Calculated properties

Task: estimate the PET-OMat-S (machine-learned potential) result for CSi3 [P3m1] (remark: without LO-TO splitting).
Answer: highest Γ-point phonon frequency 686 cm⁻¹

Q: What does DFT-PBE give for AgYO2 [P63/mmc] (+3.6% biaxial strain in the (0001) plane) (remark: without LO-TO splitting)?
A: The highest Γ-point phonon frequency is 611 cm⁻¹.

Task: estimate the PET-OMat-S (machine-learned potential) result for NaSi2 [P4132] (remark: without LO-TO splitting).
Answer: highest Γ-point phonon frequency 436 cm⁻¹

Task: estimate the PET-OMAD-S (machine-learned potential) result for BiAuS2 [P3m1] (remark: without LO-TO splitting).
Answer: highest Γ-point phonon frequency 271 cm⁻¹

Q: What does BLYP give for Mo2GeSi3 [Amm2] (remark: without LO-TO splitting)?
A: The highest Γ-point phonon frequency is 366 cm⁻¹.

Q: What does DFT-PBEsol give for RhMo [R-3m] (+2% biaxial strain in the (0001) plane, other dimensions held) (remark: without LO-TO splitting)?
A: The highest Γ-point phonon frequency is 161 cm⁻¹.

Task: estimate the DFT-PBE result for HfTi2VSi4 [Pmmm] (remark: without LO-TO splitting).
Answer: highest Γ-point phonon frequency 379 cm⁻¹

Q: What does SevenNet-l3i5 (machine-learned potential) give for copper(II) stannate [R32] (remark: without LO-TO splitting)?
A: The highest Γ-point phonon frequency is 572 cm⁻¹.

Q: What does PET-MAD-S 1.6 (machine-learned potential) give for NbZr2TiSi4 [Pmmm] (remark: without LO-TO splitting)?
A: The highest Γ-point phonon frequency is 364 cm⁻¹.

Task: estimate the MACE-MPA-0 (machine-learned potential) result for Cd5S4Se [Immm] (remark: without LO-TO splitting).
Answer: highest Γ-point phonon frequency 234 cm⁻¹

Task: estimate the MACE-MPA-0 (machine-learned potential) result for ZB indium(III) arsenide (remark: without LO-TO splitting).
Answer: highest Γ-point phonon frequency 206 cm⁻¹
Experiment gives InAs (F-43m) a highest zone-centre phonon of 218.7 cm⁻¹ (zinc blende, 300 K, micro-Raman backscattering).

Q: What does DFT-PBEsol give for Tl3ClBr2 [P-6m2] (remark: without LO-TO splitting)?
A: The highest Γ-point phonon frequency is 144 cm⁻¹.

Task: estimate the MACE-MPA-0 (machine-learned potential) result for SnZn2SiO6 [R3] (remark: without LO-TO splitting).
Answer: highest Γ-point phonon frequency 735 cm⁻¹

Task: estimate the DFT-PBE result for thallium calcium chloride [Pm-3m] (remark: without LO-TO splitting).
Answer: highest Γ-point phonon frequency 266 cm⁻¹

Q: What does SevenNet-0 (machine-learned potential) give for AlGa2InO6 [R3] (remark: without LO-TO splitting)?
A: The highest Γ-point phonon frequency is 645 cm⁻¹.

Q: What does DFT-r2SCAN give for cubic lutetium dihydride (+0.75% biaxial strain in the (110) plane) (remark: without LO-TO splitting)?
A: The highest Γ-point phonon frequency is 1209 cm⁻¹.
Experiment gives unstrained LuH2 (Fm-3m) a highest zone-centre phonon of 1200 cm⁻¹ (powder, Raman spectroscopy).

Q: What does PET-OMat-S (machine-learned potential) give for Ni2Ir2GeSi [P3m1] (remark: without LO-TO splitting)?
A: The highest Γ-point phonon frequency is 364 cm⁻¹.

Q: What does rev-vdW-DF2 give for HfSSe [P3m1] (+4.5% shear strain between [0001] and [1-100]) (remark: without LO-TO splitting)?
A: The highest Γ-point phonon frequency is 299 cm⁻¹.

Q: What does DFT-PBEsol give for SnGe [P63mc] (+1.2% uniaxial strain along [0001]) (remark: without LO-TO splitting)?
A: The highest Γ-point phonon frequency is 232 cm⁻¹.

Q: What does DFT-r2SCAN give for TiYSi [P4/nmm] (remark: doubtful: the cells may be in different spin or electronic states, so their differences needn't come from the stated change; without LO-TO splitting)?
A: The highest Γ-point phonon frequency is 318 cm⁻¹.

Task: estimate the PET-OMat-S (machine-learned potential) result for zinc-blende GaN [F-43m] (remark: without LO-TO splitting).
Answer: highest Γ-point phonon frequency 513 cm⁻¹
Measurements on it find a highest zone-centre phonon of 552 cm⁻¹.

Q: What does DFT (LDA) give for Cs2Pb2ClBr5 [Fmm2] (remark: without LO-TO splitting)?
A: The highest Γ-point phonon frequency is 198 cm⁻¹.

Task: estimate the DFT-PBE result for MgSr [Pm-3m] (at 4 GPa) (remark: without LO-TO splitting).
Answer: highest Γ-point phonon frequency 202 cm⁻¹

Q: What does MACE-MPA-0 (machine-learned potential) give for Sb2Ga3As5 [Cm] (remark: doubtful: the cells may differ in a second way, such as a distortion that only some of them made, so their differences needn't come from the stated change; without LO-TO splitting)?
A: The highest Γ-point phonon frequency is 249 cm⁻¹.